GGA-PBEsol predicts that zinc blende AlAs has a calculated density of 3.691 g cm⁻³, a nearest-neighbor distance averaged over all atoms of 2.460 Å, a lattice parameter a of 5.681 Å and an avg. distance from As to its 4 NNs of 2.460 Å. Experiment gives it a density of 3.76 g/cm³ (cubic, 300 K) and a = 5.66 Å (zincblende, 291 K).
GGA-PBE predicts that ordered Sn₀.₁₂₅Ge₀.₁₂₅Si₀.₇₅ (No. 156) ((2,2) superlattice) has a calculated density of 3.317 g cm⁻³, a nearest-neighbor distance averaged over all atoms of 2.411 Å, a lattice parameter a of 3.975 Å, a length of lattice vector c of 26.33 Å, an avg. distance from Ge to its 4 NNs of 2.435 Å and an avg. distance from Sn to its 4 NNs of 2.549 Å.
GGA-PBEsol gives Ti₄Ta₂AlCrC₄ (No. 164) ((2,2) superlattice) a calculated density of 7.549 g cm⁻³, a nearest-neighbor distance averaged over all atoms of 2.226 Å, a lattice parameter a of 3.065 Å, a length of lattice vector c of 36.80 Å, an avg. distance from Al to its 12 NNs of 2.956 Å and an avg. distance from Cr to its 12 NNs of 2.896 Å.
GGA-PBEsol gives In3GaAs2P2 (R3m) (1 + 1 superlattice) a calculated density of 5.121 g cm⁻³, a nearest-neighbor distance averaged over all atoms of 2.498 Å, a lattice parameter a of 4.154 Å, a length of lattice vector c of 40.74 Å, an avg. distance from P to its 4 NNs of 2.520 Å and an avg. distance from As to its 4 NNs of 2.571 Å.
r²SCAN predicts that InAl₂As₂Bi (No. 156) has a calculated density of 5.313 g cm⁻³, a nearest-neighbor distance averaged over all atoms of 2.569 Å, a lattice parameter a of 4.237 Å, a length of lattice vector c of 10.61 Å and an avg. distance from Bi to its 4 NNs of 2.771 Å.
DFT-LDA predicts that SrLaGe₄ (No. 191) ((2,2) superlattice) has a calculated density of 6.125 g cm⁻³, a nearest-neighbor distance averaged over all atoms of 2.776 Å, a lattice parameter a of 4.366 Å, a length of lattice vector c of 16.98 Å, an avg. distance from La to its 12 NNs of 3.267 Å and an avg. distance from Sr to its 12 NNs of 3.325 Å.
r²SCAN predicts that TaNb₅C₃N₃ (No. 189) ((2,2) superlattice) has a calculated density of 9.167 g cm⁻³, a nearest-neighbor distance averaged over all atoms of 2.192 Å, a lattice parameter a of 5.255 Å, a length of lattice vector c of 10.96 Å, an avg. distance from N to its 6 NNs of 2.241 Å and an avg. distance from C to its 6 NNs of 2.207 Å.
GGA-PBEsol gives Hg₂MgZnS₄ (No. 156) ((1,1) superlattice) a calculated density of 5.560 g cm⁻³, a nearest-neighbor distance averaged over all atoms of 2.429 Å, a lattice parameter a of 4.019 Å, a length of lattice vector c of 13.22 Å, an avg. distance from Zn to its 4 NNs of 2.388 Å and an avg. distance from Mg to its 4 NNs of 2.443 Å.
GGA-PBEsol predicts that TiGeO4 (I-4m2) (1 + 1 superlattice) has a calculated density of 4.617 g cm⁻³, a nearest-neighbor distance averaged over all atoms of 1.902 Å, a lattice parameter a of 3.701 Å, a length of lattice vector c of 9.688 Å, an avg. distance from Ge to its 6 NNs of 1.898 Å and an avg. distance from Ti to its 6 NNs of 1.950 Å.
GGA-PBE gives CrNi₃ (No. 59) (remark: not the ground state) a calculated density of 8.641 g cm⁻³, a nearest-neighbor distance averaged over all atoms of 2.471 Å, a lattice parameter a of 4.085 Å, a b-axis length of 4.952 Å, a length of lattice vector c of 4.333 Å and an avg. distance from Cr to its 12 NNs of 2.492 Å.
GGA-PBEsol gives ZrSnSi₄C₂Ge₄ (No. 25) ((1,1) superlattice) a calculated density of 4.704 g cm⁻³, a nearest-neighbor distance averaged over all atoms of 2.187 Å, a lattice parameter a of 3.290 Å, a b-axis length of 3.897 Å, a length of lattice vector c of 17.54 Å and an avg. distance from Sn to its 2 NNs of 2.255 Å.
GGA-PBEsol gives InGa₃As₂SbP (No. 6) ((2,2) superlattice) a calculated density of 5.253 g cm⁻³, a nearest-neighbor distance averaged over all atoms of 2.466 Å, a lattice parameter a of 7.131 Å, a b-axis length of 4.104 Å, a length of lattice vector c of 13.54 Å and a conventional-cell β of 90.15 deg.
GGA-PBE gives WN (No. 194) a calculated density of 16.10 g cm⁻³, a nearest-neighbor distance averaged over all atoms of 2.194 Å, a lattice parameter a of 2.848 Å, a length of lattice vector c of 5.811 Å and an avg. distance from W to its 6 NNs of 2.194 Å. Experimentally, WN (phase not stated) has a density of 15940 kg/m³.
PBE+D3(BJ) gives TaWSe2S2 (P3m1) (4 + 4 superlattice) a calculated density of 8.431 g cm⁻³, a nearest-neighbor distance averaged over all atoms of 2.501 Å, a lattice parameter a of 3.286 Å, a length of lattice vector c of 24.73 Å, an avg. distance from S to its 3 NNs of 2.450 Å and an avg. distance from Se to its 3 NNs of 2.552 Å.
GGA-PBEsol predicts that perovskite CsCdF₃ has a calculated density of 5.615 g cm⁻³, a nearest-neighbor distance averaged over all atoms of 2.421 Å, a lattice parameter a of 4.471 Å and an avg. distance from Cd to its 6 NNs of 2.236 Å. Experiment gives it a density of 5.639 g/cm³ (perovskite (cubic), 298 K, X-ray) and a = 4.467 Å (cubic perovskite, 300 K, synchrotron powder x-ray diffraction).
GGA-PBE predicts that MnCoPtNi (P4/mmm) has a calculated density of 12.11 g cm⁻³, a nearest-neighbor distance averaged over all atoms of 2.539 Å, a lattice parameter a of 3.775 Å, a length of lattice vector c of 7.074 Å and an avg. distance from Mn to its 12 NNs of 2.616 Å.
GGA-PBE gives InGaAl₂N₄ (No. 82) ((1,1) superlattice) a calculated density of 5.050 g cm⁻³, a nearest-neighbor distance averaged over all atoms of 1.950 Å, a lattice parameter a of 4.606 Å, a length of lattice vector c of 9.129 Å, an avg. distance from Ga to its 4 NNs of 1.996 Å and an avg. distance from In to its 4 NNs of 2.151 Å.
GGA-PBE predicts that NiPtFe₂ (No. 123) ((3,3) superlattice) has a calculated density of 11.90 g cm⁻³, a nearest-neighbor distance averaged over all atoms of 2.577 Å, a lattice parameter a of 2.653 Å, a length of lattice vector c of 21.72 Å, an avg. distance from Ni to its 12 NNs of 2.567 Å and an avg. distance from Pt to its 12 NNs of 2.680 Å.
GGA-PBEsol gives antiperovskite Ti₃InC (No. 221) a calculated density of 6.069 g cm⁻³, a nearest-neighbor distance averaged over all atoms of 2.273 Å, a lattice parameter a of 4.198 Å and an avg. distance from In to its 12 NNs of 2.969 Å. In experiments on it, a = 4.199 Å (perovskite).
PBE+D3(BJ) predicts that Tl2AlGaSe2Te2 (R3m) (1 + 1 superlattice) has a calculated density of 6.409 g cm⁻³, a nearest-neighbor distance averaged over all atoms of 2.652 Å, a lattice parameter a of 4.069 Å, a length of lattice vector c of 49.80 Å, an avg. distance from Ga to its 4 NNs of 2.583 Å and an avg. distance from Al to its 4 NNs of 2.563 Å.
r²SCAN gives Ag₂AlInTe₄ (No. 17) ((2,2) superlattice) a calculated density of 5.561 g cm⁻³, a nearest-neighbor distance averaged over all atoms of 2.721 Å, a lattice parameter a of 6.454 Å, a b-axis length of 12.48 Å, a length of lattice vector c of 6.438 Å and an avg. distance from Al to its 4 NNs of 2.642 Å.
GGA-PBE gives PbSnSSe (No. 25) a calculated density of 6.420 g cm⁻³, a nearest-neighbor distance averaged over all atoms of 2.891 Å, a lattice parameter a of 4.250 Å, a b-axis length of 6.034 Å, a length of lattice vector c of 4.407 Å and an avg. distance from Se to its 6 NNs of 3.049 Å.
GGA-PBEsol predicts that PdPtAs4 (C2) (2 + 2 superlattice) has a calculated density of 8.549 g cm⁻³, a nearest-neighbor distance averaged over all atoms of 2.422 Å, a lattice parameter a of 7.106 Å, a b-axis length of 6.189 Å, a length of lattice vector c of 10.65 Å and a conventional-cell β of 94.14 deg.
GGA-PBEsol gives MgCu2-type YNi₂ a calculated density of 7.763 g cm⁻³, a nearest-neighbor distance averaged over all atoms of 2.643 Å, a lattice parameter a of 7.068 Å and an avg. distance from Ni to its 6 NNs of 2.499 Å. In the lab, it shows a = 7.17 Å (diffraction).